TmPt2Si2 (I4/mmm): theory against experiment

Volume
- calculated, r2SCAN: 16.8 Å³/atom
- measured: 16.73 Å³/atom (diffraction)